Calculated properties

When ilmenite-type ZnSiO3 in R-3 is calculated with HSE06, the calculated band gap is 5.96 eV.
We ran r2SCAN on In3P2Sb in Imm2 and found that its mean electron mass is 0.04 electron masses.
We ran PBEsol on SrCdSn$_{2}$O$_{6}$ in R3 and found that its bulk modulus is 126 GPa.
We ran PBEsol on ZrTiVO in Immm and found that its longitudinal speed of sound in a polycrystal is 6.054 km/s, its transverse speed of sound in a polycrystal is 2.643 km/s and its elastic Debye temperature is 372.0 K.
When InGaAlAs3 in C2221 is calculated with PBEsol, the calculated smallest direct gap is 0.566 eV.
When La$_{2}$Cu$_{2}$GeSn in P$\bar{6}$m2 is calculated with r2SCAN, the calculated band gap is 0.00 eV.
We ran r2SCAN on Al$_{5}$As$_{2}$P$_{3}$ in R3m (ε$_{biax}$ = -0.75% in the (0001) plane) and found that its energy relative to the unstrained cell is 1.450 meV/atom and its mean in-plane stress, positive in tension is -1.458 GPa.
We ran PET-MAD-S 1.6 (machine-learned potential) on Rb2KPdCl4F2 in C2/m and found that its energy of formation is -1.89 eV per atom.
We ran vdW-DF-cx on HfZrPtTeS$_{5}$ in Cm (remark: doubtful: it includes the strain energy of another functional's geometry) and found that its energy of formation is -1.14 eV per atom.
When PdAu2Zn2 in R-3m is calculated with r2SCAN, the lowest optical phonon at the zone centre (negative if imaginary) is 92.08 cm⁻¹.
We ran HSE06 on NbSi in Cmcm (remark: doubtful: it includes the strain energy of another functional's geometry) and found that its energy of formation is -0.66 eV per atom.
We ran HSE06 on GaSnSb in P$\bar{3}$m1 (uniaxial [1$\bar{1}$00] strain of -3%) and found that its volume is 30.8 Å³ per atom.
We ran PBEsol on Mg6NbV2Pb3 in C2/m (on the lattice of Mg6Ti2NbPb3) and found that its density of states within about 0.4 eV of the Fermi level is 0.693 states/eV per atom, its spin polarisation near the Fermi level is 30.40 % and its largest spin moment on one atom is 2.498 μB.
We ran LDA on Al$_{4}$SnSiTe$_{2}$ in I$\bar{4}$ and found that its elastic constant C13 is 39.09 GPa, its elastic constant C33 is 82.55 GPa, its elastic constant C44 is 36.46 GPa, its Poisson's ratio (Hill average) is 0.269, its longitudinal speed of sound in a polycrystal is 4.871 km/s and its transverse speed of sound in a polycrystal is 2.740 km/s.
When BaSr$_{4}$ in R$\bar{3}$m is calculated with r2SCAN, the density of states within about 0.2 eV of the Fermi level is 1.373 states/eV per atom, the Drude plasma energy (mean over directions) is 1.933 eV, the Drude plasma energy (in the basal plane) is 1.856 eV, the Drude plasma energy (along c) is 2.079 eV, the resistivity times mean free path, ρλ (mean over directions) is 37.27 10⁻¹⁶ Ω m² and the resistivity times mean free path, ρλ (in the basal plane) is 41.35 10⁻¹⁶ Ω m².
We ran AM05 on MnPtF$_{6}$ in R$\bar{3}$ (uniaxial [11$\bar{2}$0] strain of +1%) and found that its net moment is 0.00 μB per atom.
We ran PBEsol on Pb$_{4}$SSe$_{2}$Te in R3m (4 GPa) and found that its volume is 27.0 Å³ per atom.
We ran MACE-MPA-0 (machine-learned potential) on Mo$_{2}$N in R$\bar{3}$m (8 GPa) and found that its lowest optical phonon at the zone centre (negative if imaginary) is 135.0 cm⁻¹.
When Zn$_{3}$NF$_{3}$ in Pm$\bar{3}$m is calculated with TASK, the mean electron mass is 0.32 electron masses.
When ScAgSe$_{2}$ in R3m (uniaxial [0001] strain of +1.5%) is calculated with MS-B86bl, the volume is 24.3 Å³ per atom.
When CdZn$_{3}$Se$_{3}$Te in P3m1 is calculated with PET-MAD-S 1.6 (machine-learned potential), the elastic constant C44 is 19.10 GPa, the Poisson's ratio (Hill average) is 0.311, the longitudinal speed of sound in a polycrystal is 3.909 km/s, the transverse speed of sound in a polycrystal is 2.049 km/s and the elastic Debye temperature is 231.3 K.
We ran PBEsol on Zr3Hg in Pm-3n and found that its volume is 21.0 Å³ per atom. As measured, it has a volume of 21.48 Å³/atom (diffraction).
We ran r2SCAN+rVV10 on In$_{2}$NAs in R3m and found that its calculated band gap is 0.00 eV.
We ran r2SCAN+D3(BJ)-ATM on Zr$_{3}$TiN$_{4}$O$_{2}$ in Amm2 and found that its energy of formation is -2.30 eV per atom.
When Mg6TiNb2Pb3 in C2/m is calculated with SevenNet-0 (machine-learned potential), the energy of formation is 0.15 eV per atom.
When La3YS4 in Cmmm is calculated with MS-B86bl (remark: doubtful: it includes the strain energy of another functional's geometry), the energy of formation is -2.11 eV per atom.
When BeTe in R$\bar{3}$m is calculated with PET-MAD-S 1.6+D3(BJ) (machine-learned potential), the volume is 23.3 Å³ per atom.
When Zr$_{2}$TiCu in P4/mmm (ε$_{biax}$ = +1% in the (100) plane) is calculated with r2SCAN, the lowest optical phonon at the zone centre (negative if imaginary) is 110.9 cm⁻¹.
When Sr2AgAuNi2Si4 in C222 is calculated with SevenNet-l3i5 (machine-learned potential), the shear modulus (Hill average) is 30.43 GPa, the Young's modulus (Hill average) is 81.40 GPa, the Poisson's ratio (Hill average) is 0.338, the longitudinal speed of sound in a polycrystal is 4.413 km/s, the transverse speed of sound in a polycrystal is 2.186 km/s and the elastic Debye temperature is 276.1 K.
When Al$_{3}$InS$_{6}$ in R3 is calculated with HSE06, the volume is 18.2 Å³ per atom.
When B2 NiMn in Pm$\bar{3}$m is calculated with PBEsol, the volume is 11.9 Å³ per atom. Experimentally, NiMn (Pm-3m) has a volume of 13.23 Å³/atom (diffraction).
When ScRhZn4 in F-43m (+2.4% uniaxial strain along [001], other dimensions held) is calculated with r2SCAN, the mean distance to the nearest neighbour is 2.604 Å, the shortest distance from Sc to its first shell of neighbours is 2.918 Å and the longest distance from Sc to its first shell of neighbours is 3.059 Å.